{"formula": "rhombohedral Al1 B1 P2", "sg": "R3m, No. 160", "case": "-0.8% uniaxial strain along [0001]", "xc": "GGA-PBEsol", "shear modulus (Hill average) [GPa]": 71.89, "Young's modulus (Hill average) [GPa]": 177.3, "elastic constant C11 [GPa]": 198.1, "elastic constant C12 [GPa]": 49.43, "elastic constant C13 [GPa]": 56.91}
{"formula": "ScInN2", "sg": "P4/mmm", "xc": "GGA-PBEsol", "shear modulus (Hill average) [GPa]": 120.8, "Young's modulus (Hill average) [GPa]": 300.2, "highest zone-centre vibration of the computed cell [cm⁻¹]": 509.6, "energy of mixing from ScN and InN in the Fm-3m structure [meV/atom]": 76.09, "Poisson's ratio (Hill average)": 0.243, "longitudinal speed of sound in a polycrystal [km/s]": 7.378}
{"formula": "cubic Cl1 I3 Li4", "sg": "Pm-3m, No. 221", "xc": "GGA-PBEsol", "shear modulus (Hill average) [GPa]": 15.65, "Young's modulus (Hill average) [GPa]": 38.59, "highest zone-centre vibration of the computed cell [cm⁻¹]": 233.7, "Poisson's ratio (Hill average)": 0.233, "longitudinal speed of sound in a polycrystal [km/s]": 3.405, "transverse speed of sound in a polycrystal [km/s]": 2.009}
{"formula": "cubic B3 In1 N4", "sg": "P-43m, No. 215", "xc": "GGA-PBEsol", "shear modulus (Hill average) [GPa]": 151.5, "Young's modulus (Hill average) [GPa]": 384.4, "elastic constant C11 [GPa]": 456.3, "elastic constant C12 [GPa]": 186.9, "elastic constant C44 [GPa]": 163.9}
{"formula": "tetragonal Cd2 Se1 Te1", "sg": "P-4m2, No. 115", "xc": "PET-OMAD-S (machine-learned potential)", "shear modulus (Hill average) [GPa]": 13.63, "Young's modulus (Hill average) [GPa]": 37.14, "elastic constant C11 [GPa]": 69.22, "elastic constant C12 [GPa]": 27.18, "elastic constant C13 [GPa]": 39.08, "elastic constant C33 [GPa]": 55.86}
{"formula": "cubic GaSb", "case": "-2% biaxial strain in the (001) plane", "xc": "GGA-PBEsol", "shear modulus (Hill average) [GPa]": 31.33, "Young's modulus (Hill average) [GPa]": 79.63, "energy relative to the unstrained cell [meV/atom]": 6.615, "mean in-plane stress, positive in tension [GPa]": -1.795, "Poisson's ratio (Hill average)": 0.271, "longitudinal speed of sound in a polycrystal [km/s]": 4.177, "observed": "unstrained GaSb (F-43m): shear modulus = 34.2 GPa (isotropic average of measured elastic constants), longitudinal speed of sound = 4.3 km/s; unstrained GaSb (sphalerite, F-43m): Young's modulus = 76 GPa; unstrained GaSb (zincblende, F-43m): Poisson's ratio = 0.31"}
{"formula": "trigonal Br1 Cl2 Cs3", "sg": "P-3m1, No. 164", "xc": "GGA-PBEsol", "shear modulus (Hill average) [GPa]": 9.87, "Young's modulus (Hill average) [GPa]": 24.92, "highest zone-centre vibration of the computed cell [cm⁻¹]": 105.4, "energy of mixing from CsCl and CsBr in the Pm-3m structure [meV/atom]": 5.987, "Poisson's ratio (Hill average)": 0.262, "longitudinal speed of sound in a polycrystal [km/s]": 2.668}
{"formula": "fcc ScH₂", "xc": "GGA-PBEsol", "remark": "doubtful", "shear modulus (Hill average) [GPa]": 69.69, "Young's modulus (Hill average) [GPa]": 170.6, "elastic constant C11 [GPa]": 175.0, "elastic constant C12 [GPa]": 66.97, "Poisson's ratio (Hill average)": 0.224, "longitudinal speed of sound in a polycrystal [km/s]": 8.147}
{"formula": "4H-ZnS", "sg": "P6₃mc, No. 186", "case": "started as P63mc", "xc": "PET-OMAD-S (machine-learned potential)", "shear modulus (Hill average) [GPa]": 34.27, "Young's modulus (Hill average) [GPa]": 89.37, "energy relative to the zinc blende structure [meV/atom]": 1.04, "Poisson's ratio (Hill average)": 0.304, "longitudinal speed of sound in a polycrystal [km/s]": 5.377, "transverse speed of sound in a polycrystal [km/s]": 2.854, "observed": "ZnS (F-43m): longitudinal speed of sound = 5.398 km/s (295 K, Voigt-Reuss-Hill average of measured elastic constants); ZnS (phase not stated): shear modulus = 31 GPa (polycrystal, 298 K), Young's modulus = 74.5 GPa; ZnS (sphalerite, F-43m): Poisson's ratio = 0.29 (CVD material), transverse speed of sound = 2.56 km/s (mean value for mineral)"}
{"formula": "orthorhombic Al1 B2 P3", "sg": "Imm2, No. 44", "xc": "GGA-PBEsol", "shear modulus (Hill average) [GPa]": 93.15, "Young's modulus (Hill average) [GPa]": 225.9, "highest zone-centre vibration of the computed cell [cm⁻¹]": 734.2, "energy of mixing from BP and AlP in the F-43m structure [meV/atom]": 176.4, "Poisson's ratio (Hill average)": 0.213, "Vickers hardness (empirical estimate) [GPa]": 14.07}
{"formula": "Ag2Ga3", "sg": "P-3m1", "xc": "PET-OMat-S (machine-learned potential)", "shear modulus (Hill average) [GPa]": 8.32, "Young's modulus (Hill average) [GPa]": 23.96, "elastic constant C11 [GPa]": 79.87, "elastic constant C12 [GPa]": 57.97, "elastic constant C13 [GPa]": 54.99, "elastic constant C33 [GPa]": 93.63}
{"formula": "scheelite-type KTcO₄", "xc": "GGA-PBEsol", "shear modulus (Hill average) [GPa]": 11.79, "Young's modulus (Hill average) [GPa]": 30.08, "elastic constant C11 [GPa]": 35.68, "elastic constant C12 [GPa]": 16.25, "elastic constant C13 [GPa]": 15.64}
{"formula": "cubic Ag1 Pt1 Ru1 Ti1", "sg": "F-43m, No. 216", "xc": "PET-OMAD-S (machine-learned potential)", "shear modulus (Hill average) [GPa]": 26.63, "Young's modulus (Hill average) [GPa]": 76.54, "elastic constant C11 [GPa]": 206.5, "elastic constant C12 [GPa]": 202.1, "elastic constant C44 [GPa]": 78.60, "Poisson's ratio (Hill average)": 0.437}
{"formula": "rocksalt PbS", "xc": "LDA", "shear modulus (Hill average) [GPa]": 34.44, "Young's modulus (Hill average) [GPa]": 87.85, "elastic constant C11 [GPa]": 160.7, "elastic constant C12 [GPa]": 17.44, "elastic constant C44 [GPa]": 20.07, "highest zone-centre vibration of the computed cell [cm⁻¹]": 129.2, "observed": "shear modulus = 31.9 GPa (galena, single crystal, 298 K), Young's modulus = 70.2 GPa (rock salt, ultrasonic sound velocity), C11 = 127 GPa (galena, single crystal, 298 K), C12 = 29.8 GPa (galena, single crystal, 298 K), C44 = 24.8 GPa (300 K)"}
{"formula": "cubic Laves phase HfNi₂", "xc": "PET-OMAD-S (machine-learned potential)", "shear modulus (Hill average) [GPa]": 80.41, "Young's modulus (Hill average) [GPa]": 208.9, "elastic constant C11 [GPa]": 258.7, "elastic constant C12 [GPa]": 130.4, "elastic constant C44 [GPa]": 93.54, "Poisson's ratio (Hill average)": 0.299}
{"formula": "tetragonal C2 Si1 Ti1", "sg": "P-4m2, No. 115", "case": "-2% biaxial strain in the (110) plane", "xc": "GGA-PBEsol", "shear modulus (Hill average) [GPa]": 70.96, "Young's modulus (Hill average) [GPa]": 190.8, "energy relative to the unstrained cell [meV/atom]": 7.025, "mean in-plane stress, positive in tension [GPa]": -4.904, "Poisson's ratio (Hill average)": 0.345}
{"formula": "rhombohedral B1 In1 P1 Sb1", "sg": "R3m, No. 160", "case": "-1.5% biaxial strain in the (0001) plane", "xc": "GGA-PBEsol", "shear modulus (Hill average) [GPa]": 47.88, "Young's modulus (Hill average) [GPa]": 120.9, "elastic constant C11 [GPa]": 155.2, "elastic constant C12 [GPa]": 48.75, "elastic constant C13 [GPa]": 40.79}
{"formula": "trigonal Mg1 O2 Zn1", "sg": "P3m1, No. 156", "xc": "GGA-PBEsol", "shear modulus (Hill average) [GPa]": 42.38, "Young's modulus (Hill average) [GPa]": 114.9, "elastic constant C11 [GPa]": 198.6, "elastic constant C12 [GPa]": 114.0, "elastic constant C13 [GPa]": 100.2}
{"formula": "pyrite-type RhSe₂", "xc": "PET-OMAD-S (machine-learned potential)", "shear modulus (Hill average) [GPa]": 49.25, "Young's modulus (Hill average) [GPa]": 130.7, "elastic constant C11 [GPa]": 202.4, "elastic constant C12 [GPa]": 86.80, "elastic constant C44 [GPa]": 44.25, "Poisson's ratio (Hill average)": 0.326}
{"formula": "zinc-blende InP", "sg": "F-43m", "case": "-2% uniaxial strain along [111]", "xc": "GGA-PBEsol", "shear modulus (Hill average) [GPa]": 32.24, "Young's modulus (Hill average) [GPa]": 83.87, "energy relative to the unstrained cell [meV/atom]": 3.531, "uniaxial stress, positive in tension [GPa]": -2.163, "Poisson's ratio (Hill average)": 0.301, "observed": "InP (zincblende, F-43m): Poisson's ratio = 0.369 (single crystal, 300 K, stress and transverse strain within {111} plane, from measured elastic constants, ultrasonic wave velocities); unstrained InP (F-43m): shear modulus = 33 GPa, Young's modulus = 89 GPa"}
{"formula": "tetragonal B1 In1 N2", "sg": "P-4m2, No. 115", "case": "-1% biaxial strain in the (001) plane", "xc": "GGA-PBEsol", "shear modulus (Hill average) [GPa]": 116.1, "Young's modulus (Hill average) [GPa]": 298.3, "elastic constant C11 [GPa]": 426.7, "elastic constant C12 [GPa]": 75.74, "elastic constant C13 [GPa]": 159.5}
{"formula": "AlBN2", "sg": "P-4m2", "xc": "GGA-PBEsol", "shear modulus (Hill average) [GPa]": 178.4, "Young's modulus (Hill average) [GPa]": 438.2, "elastic constant C11 [GPa]": 565.1, "elastic constant C12 [GPa]": 42.66, "elastic constant C13 [GPa]": 173.2}
{"formula": "tetragonal S1 Se1 Zn2", "sg": "P-4m2, No. 115", "case": "+1.5% biaxial strain in the (001) plane", "xc": "GGA-PBEsol", "shear modulus (Hill average) [GPa]": 31.19, "Young's modulus (Hill average) [GPa]": 81.26, "elastic constant C11 [GPa]": 118.4, "elastic constant C12 [GPa]": 32.86, "elastic constant C13 [GPa]": 56.59}
{"formula": "cubic Nb1 Zn2", "sg": "Fd-3m, No. 227", "xc": "PET-MAD-S 1.6 (machine-learned potential)", "shear modulus (Hill average) [GPa]": 73.79, "Young's modulus (Hill average) [GPa]": 188.1, "elastic constant C11 [GPa]": 277.0, "elastic constant C12 [GPa]": 70.12, "elastic constant C44 [GPa]": 58.71, "Poisson's ratio (Hill average)": 0.275}
{"formula": "monoclinic B4 N3 P1", "sg": "Cm, No. 8", "xc": "PET-OMAD-S (machine-learned potential)", "shear modulus (Hill average) [GPa]": 232.2, "Young's modulus (Hill average) [GPa]": 544.2, "highest zone-centre vibration of the computed cell [cm⁻¹]": 1100, "energy of mixing from BN and BP in the P63mc structure [meV/atom]": 464.7, "Poisson's ratio (Hill average)": 0.172, "Vickers hardness (empirical estimate) [GPa]": 35.06}
{"formula": "rocksalt PbTe", "sg": "Fm-3m, No. 225", "xc": "GFN1-xTB (tight binding)", "shear modulus (Hill average) [GPa]": 49.96, "Young's modulus (Hill average) [GPa]": 128.1, "elastic constant C11 [GPa]": 321.9, "elastic constant C12 [GPa]": -14.20, "elastic constant C44 [GPa]": 15.04, "Poisson's ratio (Hill average)": 0.282, "observed": "shear modulus = 23.1 GPa, Young's modulus = 56 GPa (cubic, 293 K, polycrystal average from single-crystal data), C11 = 105.3 GPa (rock salt, 300 K), C12 = 7.64 GPa (altaite, 298 K), C44 = 13.4 GPa (300 K), Poisson's ratio = 0.27 (cubic, 293 K, polycrystal average from single-crystal data)"}
{"formula": "trigonal Ga1 N2 Y1", "sg": "P3m1, No. 156", "case": "-0.75% biaxial strain in the (11-20) plane", "xc": "GGA-PBEsol", "shear modulus (Hill average) [GPa]": 36.96, "Young's modulus (Hill average) [GPa]": 101.5, "energy relative to the unstrained cell [meV/atom]": 1.065, "mean in-plane stress, positive in tension [GPa]": -1.349, "Poisson's ratio (Hill average)": 0.373}
{"formula": "double perovskite Cs₂NaYF₆", "xc": "PET-OMAD-S (machine-learned potential)", "shear modulus (Hill average) [GPa]": 19.09, "Young's modulus (Hill average) [GPa]": 48.60, "elastic constant C11 [GPa]": 60.80, "elastic constant C12 [GPa]": 23.11, "elastic constant C44 [GPa]": 19.25, "Poisson's ratio (Hill average)": 0.273}
{"formula": "hexagonal Hf1 N4 Nb2 Ta1", "sg": "P-6m2, No. 187", "xc": "PET-MAD-S 1.6 (machine-learned potential)", "shear modulus (Hill average) [GPa]": 184.3, "Young's modulus (Hill average) [GPa]": 443.4, "elastic constant C11 [GPa]": 498.3, "elastic constant C12 [GPa]": 162.7, "elastic constant C13 [GPa]": 85.34, "elastic constant C33 [GPa]": 572.0}
{"formula": "TaWMoAl", "sg": "F-43m", "xc": "EAM (force field)", "shear modulus (Hill average) [GPa]": 68.24, "Young's modulus (Hill average) [GPa]": 184.3, "elastic constant C11 [GPa]": 273.6, "elastic constant C12 [GPa]": 171.8, "elastic constant C44 [GPa]": 83.02, "Poisson's ratio (Hill average)": 0.351}
{"formula": "rocksalt ScS", "sg": "Fm-3m, No. 225", "xc": "PET-OMAD-S (machine-learned potential)", "shear modulus (Hill average) [GPa]": 58.34, "Young's modulus (Hill average) [GPa]": 147.7, "elastic constant C11 [GPa]": 267.6, "elastic constant C12 [GPa]": 23.76, "elastic constant C44 [GPa]": 33.85, "Poisson's ratio (Hill average)": 0.266}
{"formula": "wurtzite BeO", "sg": "P6₃mc, No. 186", "xc": "GGA-PBEsol", "shear modulus (Hill average) [GPa]": 154.2, "Young's modulus (Hill average) [GPa]": 374.6, "elastic constant C11 [GPa]": 437.4, "elastic constant C12 [GPa]": 126.9, "elastic constant C13 [GPa]": 90.46, "observed": "shear modulus = 143 GPa (ceramic, not fully dense, 2.84 g/cm3, ultrasonic velocity), Young's modulus = 400 GPa (ceramic, hot pressed), C11 = 460.6 GPa (single crystal, 300 K), C12 = 126.5 GPa (wurtzite, single crystal, 298 K, adiabatic), C13 = 88.48 GPa (single crystal, 300 K)"}